- Ba2NiWO6 (Fm-3m): MACE-MPA-0 (machine-learned potential) cell volume per atom 13.8 Å^3/atom; vs experiment: volume 13.12 Å³/atom (diffraction)
- fcc copper: GGA-PBE unit-cell parameter a 3.634 angstrom, theoretical density 8.792 g/cm³, average nearest-neighbour interatomic distance 2.570 angstrom; vs experiment: a = 3.607 Å (fcc, X-ray diffraction), density 8.9 g/cm³ (fcc)